DFT results

PET-OMAD-S (machine-learned potential) gives BaCdF4 (P4/mmm) (remark: doubtful: the cell and its end members may not have kept one structure) a formation energy referenced to the Fm-3m phases of CdF<sub>2</sub> and BaF<sub>2</sub> of 64.61 meV atom⁻¹. GGA-PBEsol predicts that trigonal PtCuAl<sub>3</sub> (P3m1) has a room-temperature resistivity of 8.6 μΩ·cm. GGA-PBE predicts that tetragonal YGaN<sub>2</sub> (P-4m2) has an elastic stiffness coefficient c<sub>13</sub> of 107.0 GPa, an elastic stiffness coefficient c<sub>33</sub> of 161.0 GPa, an elastic stiffness coefficient c<sub>44</sub> of 32.46 GPa, a Poisson's ratio (Hill) of 0.371, a polycrystalline longitudinal sound velocity of 5.768 km s⁻¹ and a polycrystalline shear wave velocity of 2.611 km s⁻¹. PET-MAD-S 1.6+D3(BJ) (machine-learned potential) gives hexagonal LiO (under an applied pressure of 3 GPa) a V/N of 7.4 Å^3/atom. In the lab, LiO (P63/mmc) at ambient pressure shows a volume of 8.37 Å³/atom (diffraction). DFT-LDA predicts that trigonal MgGeN<sub>2</sub> (P3m1) ((0001) plane strained biaxially by +1.6%) has a V/N of 12.2 Å^3/atom. r²SCAN gives tetragonal Ga<sub>2</sub>AlNAs<sub>2</sub> (I-4m2) ((001) plane strained biaxially by +2%) an energy relative to the unstrained structure of 6.755 meV atom⁻¹ and a mean biaxial stress (tension positive) of 2.898 GPa. GGA-PBE predicts that tetragonal CaNi<sub>2</sub>Si<sub>2</sub> (I4/mmm) has a mean density of states in a window of roughly ±0.2 eV centred on E<sub>F</sub> of 0.600 states/eV per atom. GGA-PBEsol predicts that Hg4Te3S (P-43m) has a polycrystalline shear wave velocity of 1.206 km s⁻¹ and an elastic Debye temperature θ<sub>D</sub> of 127.5 K. GGA-PBEsol gives cubic WV<sub>2</sub> (Fd-3m) a Drude plasma energy ħω_p averaged over directions of 4.479 eV, a directionally averaged resistivity–mean free path product of 11.88 10⁻¹⁶ Ω m², a Poisson's ratio (Hill) of 0.323, a polycrystalline longitudinal sound velocity of 5.797 km s⁻¹, a polycrystalline shear wave velocity of 2.962 km s⁻¹ and an elastic Debye temperature θ<sub>D</sub> of 411.7 K. DFT-LDA gives B2 RhAl (Pm-3m) (under uniaxial strain of -0.5% in the [111] direction) a basal-plane ρλ of 16.56 10⁻¹⁶ Ω m², a c-axis resistivity–mean free path product of 16.91 10⁻¹⁶ Ω m², an energy relative to the unstrained structure of 0.358 meV atom⁻¹ and a uniaxial tensile stress (negative in compression) of -1.597 GPa. r²SCAN gives tetragonal NbCo<sub>2</sub>Ga (P4/mmm) a computed E<sub>gap</sub> of 0.00 eV. DFT-LDA gives rhombohedral GaBP<sub>2</sub> (R3m) a V/N of 15.4 Å^3/atom. GGA-PBE gives rock salt TiC (under uniaxial strain of -1% in the [111] direction) a mean density of states in a window of roughly ±0.2 eV centred on E<sub>F</sub> of 0.151 states/eV per atom, an average electron speed at the Fermi level of 5.505 10⁵ m/s, a Drude plasma energy ħω_p averaged over directions of 3.594 eV, a free-carrier plasma energy in the ab plane of 3.527 eV, a c-axis unscreened plasma energy of 3.723 eV and a directionally averaged resistivity–mean free path product of 23.49 10⁻¹⁶ Ω m². DFT-LDA predicts that zinc-blende GaAs (F-43m) has a V/N of 22.3 Å^3/atom. Measurements on it find a volume of 22.59 Å³/atom (diffraction). GGA-PBEsol predicts that tetragonal ordered Sc<sub>0.5</sub>In<sub>0.5</sub>N (P-4m2) has a static ε<sub>r</sub> of 12.3. SevenNet-l3i5 (machine-learned potential) predicts that cubic ScN ((001) plane strained biaxially by +0.75%) has a lowest zone-centre optic mode frequency (negative when imaginary) of 290.1 cm^-1. GGA-PBEsol predicts that zinc blende BeSe (F-43m) has an a-axis lattice constant of 5.135 Å, a ρ<sub>calc</sub> of 4.317 g/cc and a mean nearest-neighbour (NN) spacing of 2.223 Å. As measured, it has a = 5.139 Å (sphalerite, 298 K) and a density of 4.315 g/cm³ (sphalerite). r²SCAN gives B2 WMo (Pm-3m) a V/N of 15.8 Å^3/atom. r²SCAN predicts that tetragonal ordered Hf<sub>0.25</sub>Zr<sub>0.75</sub>N (I4/mmm) has a compression modulus of 268 GPa. PET-OMat-S (machine-learned potential) predicts that TiTaW2 (P4/mmm) has a Voigt–Reuss–Hill shear modulus of 37.22 GPa, an isotropic Young's modulus in the Voigt–Reuss–Hill (VRH) scheme of 105.3 GPa, an elastic stiffness coefficient c<sub>11</sub> of 255.3 GPa, an elastic stiffness coefficient c<sub>12</sub> of 179.3 GPa, an elastic stiffness coefficient c<sub>13</sub> of 179.0 GPa and an elastic stiffness coefficient c<sub>33</sub> of 259.7 GPa. GGA-PBE gives B2 MgAg (Pm-3m) (+2.4% biaxial strain in (110), no Poisson relaxation) (remark: doubtful) an energy relative to the unstrained structure of 9.504 meV atom⁻¹. DFT-LDA predicts that epsilon-TaN (P-62m) (under an applied pressure of 6 GPa) has a V/N of 10.8 Å^3/atom. When TaN (P-62m) at ambient pressure is measured, the volume is 11.34 Å³/atom (diffraction). r²SCAN predicts that PtAlCu2 (I-4m2) has a mean density of states in a window of roughly ±0.2 eV centred on E<sub>F</sub> of 0.320 states/eV per atom, an average electron speed at the Fermi level of 8.319 10⁵ m/s, a Voigt–Reuss–Hill shear modulus of 55.61 GPa, an isotropic Young's modulus in the Voigt–Reuss–Hill (VRH) scheme of 151.5 GPa, an elastic stiffness coefficient c<sub>11</sub> of 224.9 GPa and an elastic stiffness coefficient c<sub>12</sub> of 150.1 GPa. PET-OMAD-S (machine-learned potential) predicts that α-Ti (P6<sub>3</sub>/mmc) ((0001) plane strained biaxially by -2.4%) has an energy relative to the unstrained structure of 11.25 meV atom⁻¹ and a mean biaxial stress (tension positive) of -4.474 GPa. r²SCAN gives trigonal Nb<sub>2</sub>C (P-3m1) a V/N of 14.1 Å^3/atom. PBE+rVV10L gives SnSb (Fm-3m) (on the lattice of SnAs) (remark: doubtful) a mean density of states in a window of roughly ±0.2 eV centred on E<sub>F</sub> of 0.344 states/eV per atom. LAK gives hexagonal YSi<sub>2</sub> a mean density of states in a window of roughly ±0.2 eV centred on E<sub>F</sub> of 0.542 states/eV per atom and an average electron speed at the Fermi level of 7.590 10⁵ m/s. GGA-PBEsol gives ZrTiHf2N4 (I-4m2) a formation energy from the elements of -1.87 eV/atom. PBE+SOC predicts that NiCuAl2 (P4/mmm) has a computed E<sub>gap</sub> of 0.00 eV. rSCAN predicts that cubic BaCl2 (Fm-3m) has a computed lowest direct band-gap energy E<sub>dir</sub> of 6.008 eV. GGA-PBEsol gives rock salt KCl a conduction-band effective mass of 0.44 m0. In the lab, KCl (Fm-3m) shows an electron mass of 0.922 m_e (polaron mass, low temperature, cyclotron resonance). SCAN gives AlB2-type TiB<sub>2</sub> a formation energy from the elements of -1.10 eV/atom. Measurements on it find a formation enthalpy of -76.14 kcal/mol (298 K, direct synthesis calorimetry).